Calculated properties

HSE06 hybrid DFT run on BiLa₃S₃ (R3c, rhombohedral) finished: calculated direct band gap = 0.84 eV
r2SCAN+rVV10 run on FIrS (Pmmn, orthorhombic) finished: net spin moment = 0.00 μB/atom
r2SCAN+U run on MnO₄SiV (Pnma, orthorhombic) finished: energy gain ΔE of the spin-spiral (SS) state vs. the lowest collinear state = 0.5 meV per magnetic atom, magnitude of the spin-spiral wave vector q = 56 ° per nm, spin-spiral period = 64 angstrom, angular deviation δθ from collinearity for the nearest twisted spin pair in the magnetic spiral = 17 deg
r2SCAN meta-GGA run on PdSi₃ (Cmce, orthorhombic) finished: net spin moment = 0.00 μB/atom
r2SCAN meta-GGA run on Al₂KO₆Sb (I4/mmm, tetragonal) finished: calculated direct band gap = 1.73 eV
r2SCAN meta-GGA run on O₅SeSr₂ (Pnma, orthorhombic), non-spin-polarized finished: theoretical density = 5.42 g/cm3, energy of cohesion = 4.60 eV/atom
r2SCAN meta-GGA run on CoCuGaPd₅S₂ (I-4m2, tetragonal) finished: ΔEf = -0.28 eV/atom
r2SCAN meta-GGA run on Co3In (Cmcm) finished: mean atomic volume = 14.8 A^3/atom
HSE06 hybrid DFT run on ClCsO₄ (P4/ncc, tetragonal) finished: calculated energy gap = 7.78 eV
r2SCAN meta-GGA run on Y7Ge (P63/mmc) finished: theoretical density = 4.50 g/cm3, E_compound − E_competing phases = 154 meV/atom, energy of cohesion = 4.24 eV/atom, total density of states (TDOS) at EF = 0.84 per eV per atom
r2SCAN+U run on O₄RuTi (P-42₁m, tetragonal) finished: max. atomic moment = 0.98 Bohr magnetons, magnetization = 0.00 T, energy advantage of parallel spin alignment over the best alternative arrangement = -156 meV per magnetic atom
r2SCAN meta-GGA run on Ni2TaSi (Imm2) finished: mean atomic volume = 12.5 A^3/atom
r2SCAN meta-GGA run on Ca₃N₂ (I4/m, tetragonal) (remark: the magnetic order is undecided) finished: net spin moment = 0.04 μB/atom
r2SCAN meta-GGA run on Ni2Pd4Te (P4/mmm) (remark: the magnetic order is undecided) finished: net spin moment = 0.32 μB/atom
r2SCAN meta-GGA run on MgSn₂Y₃ (Immm, orthorhombic) (remark: the magnetic order is undecided) finished: net spin moment = 0.07 μB/atom
the RPA on formation and cohesion (on r2SCAN's orbitals) run on BiPt₂Sc₅ (Cmcm, orthorhombic) finished: RPA atomization energy per atom = 5.07 eV/atom, formation energy E_f at the RPA level = -0.90 eV/atom
r2SCAN+U run on GaO₄V₂ (P2/c, monoclinic) finished: ΔEf = -2.36 eV/atom
r2SCAN+rVV10 run on I₄Te (C2/c, monoclinic) finished: net spin moment = 0.00 μB/atom
r2SCAN+rVV10 run on BiFO₆P₂ (P-1, triclinic) finished: mean atomic volume = 12.8 A^3/atom
r2SCAN meta-GGA run on Ba2Sr2Mn2TaSbO11F (I41), (100) surface finished: surface energy = 0.97 J/m²
PBEsol+DMFT at 600 K with J = 0.58 eV and a fixed double counting, paramagnetic run on MnRu₃ (Pm-3m, cubic), j: 0.58, double counting: fixed, bands: pbesol, kelvin: 600 finished: band gap of the paramagnetic state from DMFT = 0.0 eV, DMFT mass renormalization = 1.70, Sommerfeld parameter γ per f.u. in dynamical mean-field theory (DMFT) = 23.6 mJ/(mol K²), largest screened local moment along one axis from paramagnetic DMFT = 1.03 Bohr magnetons, largest instantaneous local magnetic moment along one axis from DMFT = 2.25 Bohr magnetons
r2SCAN meta-GGA run on Al₃O₆Ti (R32, rhombohedral) finished: ΔEf = -3.21 eV/atom
r2SCAN+rVV10 run on CuNbSbSi (P4/nmm, tetragonal) finished: calculated energy gap = 0.00 eV
r2SCAN+rVV10 run on GaS₅SnTa (P2₁/c, monoclinic) finished: ΔEf = -0.83 eV/atom
r2SCAN meta-GGA run on Al₂Se₄Zn (Cm, monoclinic) finished: mean atomic volume = 28.9 A^3/atom [experimental value: Al2Se4Zn (I-4): volume = 23.58 Å³/atom (diffraction)]
the learned potential PET-MAD, at its own relaxed structure and not DFT's run on RuSn (Pm-3m, cubic) finished: MLIP-relaxed volume = 16.46 A^3/atom, ML-potential energy of formation for structures optimised with the same potential = -0.063 eV/atom, MLIP energy above competing phases (MLIP-relaxed structures) = 62 meV/atom
r2SCAN meta-GGA run on SrW5Ge3 (Pmma) finished: ΔEf = -0.12 eV/atom
r2SCAN meta-GGA run on CdPt₄Th₅ (P4/m, tetragonal) finished: mean atomic volume = 25.0 A^3/atom
r2SCAN+U run on CrIn₂O₃ (P1, triclinic) (remark: the magnetic order is undecided) finished: max. atomic moment = 2.74 Bohr magnetons, magnetization = 0.08 T, modulus of the electron spin polarization P(EF) = 18 %, energy advantage of parallel spin alignment over the best alternative arrangement = -14 meV per magnetic atom
r2SCAN+U+rVV10 run on Bi₂NiO₅ (Cc, monoclinic) finished: mean atomic volume = 13.6 A^3/atom
r2SCAN meta-GGA run on IrO₆Sc₂ (P321, trigonal) finished: max. atomic moment = 1.14 Bohr magnetons, magnetization = 0.00 T, energy advantage of parallel spin alignment over the best alternative arrangement = -54.3 meV per magnetic atom
r2SCAN+DMFT at 600 K with a fixed double counting run on CaCo2Zn3 (P6/mmm), double counting: fixed, bands: r2scan, kelvin: 600 finished: proportion of states on the magnetic ions at the poorer edge of the DMFT band gap, defined as 0 if the gap is absent or set by a broad band = 0.00 %